compound  symmetry  system  experiment  functional  remark  calculated VBM–CBM gap [eV]
Fe  Fm-3m  -  Fe (Im-3m): band gap = 0 eV (a metal, no gap)  WC  doubtful  0.00
MgCd₂WO₆  R3, no. 146  under an applied pressure of 7.5 GPa  -  DD-RSH-CAM  -  5.18